First-principles data

When Cd_Zn in Zn2Au2YMg in P-3m1, no. 164 (1 in 12) is calculated with r²SCAN, the cell length a is 4.483 Å, the c-axis length is 6.574 Å, the mean dopant-site bond length (CN = 10) is 2.988 Å and the relative change in mean atomic volume is 0.914 %. We ran r²SCAN on Pt_Co in CoMn3V2Si2 in R3m, no. 160 (1 in 4) and found that its cell length a is 3.981 Å, its c-axis length is 19.50 Å, its mean dopant-site bond length (CN = 8) is 2.527 Å and its relative change in mean atomic volume is 1.733 %. We ran GGA-PBEsol on Pb substituting for Cu in Ag3CuCl4 in I-42m (1 in 4) and found that its cell length a is 5.432 Å, its c-axis length is 12.69 Å and its mean dopant-site bond length (CN = 4) is 2.849 Å. We ran r²SCAN on Al_In in wolframite NbInO4 (1 in 4) and found that its cell length a is 4.754 Å, its b is 5.731 Å, its c-axis length is 5.094 Å, its mean dopant-site bond length (CN = 6) is 1.979 Å and its relative change in mean atomic volume is -4.371 %. When GaAgCa2N in P2_1/m, no. 11 is calculated with r²SCAN, the cell length a is 7.380 Å, the b is 3.628 Å, the c-axis length is 8.130 Å, the density is 4.581 g/cm^3, the average nearest-neighbor distance ⟨dNN⟩ is 2.330 Å and the lattice angle β of the conventional cell is 115.2 deg. We ran r²SCAN on AlGa6N3P4 in R3m, no. 160 and found that its cell length a is 3.578 Å and its c-axis length is 61.54 Å. In the lab, Cu2HfP2 (P-3m1) shows a = 3.799, c = 6.16 Å (powder). When Cu2HfP2 in P-3m1 is calculated with r²SCAN, the cell length a is 3.783 Å and the c-axis length is 6.131 Å. We ran r²SCAN on C_N (next to 1 Mo and 5 Ta) in MoTa3N4 in P2/m, no. 10 (1 in 16) and found that its cell length a is 5.001 Å, its b is 2.912 Å, its c-axis length is 5.820 Å, its mean dopant-site bond length (CN = 6) is 2.213 Å and its relative change in mean atomic volume is 0.431 %. We ran r²SCAN on Ba substituting for Ca in CaIrFeGe2 in I-4m2 (1 in 5) and found that its cell length a is 4.110 Å, its c-axis length is 10.76 Å, its mean dopant-site bond length (CN = 16) is 3.317 Å and its relative change in mean atomic volume is 3.363 %. Experiment gives InLiK2As2 (Cmce) a = 12.853, b = 15.514, c = 6.392 Å (diffraction, on the paper's own axes). When InLiK2As2 in Cmce, no. 64 is calculated with HSE, the cell length a is 12.89 Å, the b is 15.66 Å, the c-axis length is 6.396 Å, the density is 3.599 g/cm^3, the average nearest-neighbor distance ⟨dNN⟩ is 2.948 Å and the separation of the closest pair of atoms is 2.703 Å. When NbMo2TiSe8 in Pmm2, no. 25 is calculated with r²SCAN+rVV10, the cell length a is 3.380 Å, the b is 12.87 Å and the c-axis length is 5.893 Å. When SnZr2 in P4/nmm, no. 129 is calculated with r²SCAN, the cell length a is 4.135 Å and the c-axis length is 8.072 Å. We ran GGA-PBEsol on a thin film exposing the (001) face of In2Mg2Ca3 (about 10 Å thick (on the ordered crystal's own axes)) and found that its cell length a is 3.717 Å, its b is 5.017 Å, its average nearest-neighbor distance ⟨dNN⟩ is 3.108 Å and its thickness d from the bottommost to the topmost atom is 8.322 Å. We ran r²SCAN on MoZr2Ti2C5 in R3m, no. 160 and found that its cell length a is 3.173 Å and its c-axis length is 38.88 Å. We ran r²SCAN on Ag_Mo in MoW2Ta3 in Cmmm, no. 65 (25% Ag) and found that its cell length a is 4.569 Å, its b is 13.71 Å, its c-axis length is 6.449 Å, its mean dopant-site bond length (CN = 8) is 2.847 Å and its relative change in mean atomic volume is 0.603 %. We ran HSE on Ag_Ta in B-Ta2O5 (1 in 8) and found that its cell length a is 12.80 Å, its b is 4.855 Å, its c-axis length is 5.500 Å, its mean dopant-site bond length (CN = 6) is 1.986 Å and its relative change in mean atomic volume is -1.201 %. We ran r²SCAN on Ni2TaZrGe4 in P4mm, no. 99 and found that its cell length a is 3.721 Å, its density is 9.166 g/cm^3, its average nearest-neighbor distance ⟨dNN⟩ is 2.532 Å and its mean bond length at the Ta site for 12-fold coordination is 2.812 Å. When In_Hf (8-fold site) in Hf3GeO8 in I-42m, no. 121 (1 in 12) is calculated with r²SCAN, the cell length a is 4.993 Å, the c-axis length is 10.49 Å, the mean dopant-site bond length (CN = 8) is 2.263 Å and the relative change in mean atomic volume is 0.788 %. When Mg3Ga in Fmmm is calculated with GGA-PBEsol, the cell length a is 6.134 Å, the b is 6.142 Å, the c-axis length is 8.575 Å, the density is 2.933 g/cm^3, the average nearest-neighbor distance ⟨dNN⟩ is 3.050 Å and the mean bond length at the Mg site for 12-fold coordination is 3.057 Å. We ran HSE on H_O (site 2 of 3) in WBa2O3F4 in Cc, no. 9 (1 in 12) and found that its cell length a is 11.54 Å, its b is 9.509 Å, its c-axis length is 7.214 Å, its average distance from the impurity site to its closest neighbour is 1.762 Å and its relative change in mean atomic volume is 0.126 %. We ran r²SCAN on Sn3Yb5 in I4/mcm, no. 140 and found that its cell length a is 7.988 Å and its c-axis length is 14.81 Å. When Al8CuPtRh2 in C222, no. 21 is calculated with r²SCAN, the cell length a is 5.285 Å, the b is 8.420 Å and the c-axis length is 8.336 Å. We ran r²SCAN on Sc_W in hexagonal WO3 in P6/mmm, no. 191 (1 in 6) and found that its cell length a is 7.476 Å, its c-axis length is 3.850 Å, its mean dopant-site bond length (CN = 6) is 2.050 Å and its relative change in mean atomic volume is 4.246 %. We ran HSE on ordered Ga0.2Al0.8P0.4As0.6 in Imm2, no. 44 and found that its cell length a is 3.951 Å, its b is 3.951 Å, its c-axis length is 27.97 Å, its density is 3.532 g/cm^3, its average nearest-neighbor distance ⟨dNN⟩ is 2.409 Å and its mean bond length at the As site for 4-fold coordination is 2.443 Å. We ran r²SCAN on In_Al (next to 9 Al and 3 Cu) in Al3CuTi4 in P3m1, no. 156 (1 in 12) and found that its cell length a is 2.897 Å, its c-axis length is 17.99 Å, its mean dopant-site bond length (CN = 12) is 2.859 Å and its relative change in mean atomic volume is 1.755 %. When Cr_V (site 2 of 2) in V3WTa2C6 in P-1, no. 2 (1 in 6) is calculated with GGA-PBEsol, the cell length a is 3.034 Å, the b is 5.192 Å, the c-axis length is 7.988 Å, the mean dopant-site bond length (CN = 6) is 2.101 Å and the relative change in mean atomic volume is -0.218 %. We ran HSE on Pb8Se5Te3 in R-3m and found that its cell length a is 4.454 Å and its c-axis length is 87.27 Å. We ran GGA-PBEsol on SnMn3 in P6_3/mmc, no. 194 and found that its cell length a is 5.369 Å, its c-axis length is 4.255 Å, its density is 8.866 g/cm^3, its average nearest-neighbor distance ⟨dNN⟩ is 2.501 Å and its separation of the closest pair of atoms is 2.439 Å. We ran GGA-PBEsol on Ir4MnV3 in Cmmm, no. 65 and found that its cell length a is 7.224 Å, its b is 7.676 Å and its c-axis length is 3.826 Å. We ran r²SCAN on CoRu5MoW in Amm2, no. 38 and found that its cell length a is 4.286 Å, its b is 5.418 Å and its c-axis length is 9.370 Å. We ran r²SCAN on Pb_Bi in Bi2O2Te in I4/mmm, no. 139 (1 in 10) and found that its cell length a is 3.985 Å, its c-axis length is 13.11 Å, its mean dopant-site bond length (CN = 4) is 2.512 Å and its relative change in mean atomic volume is 2.296 %. We ran r²SCAN on PtScMg in P31m, no. 157 and found that its cell length a is 7.072 Å and its c-axis length is 3.924 Å.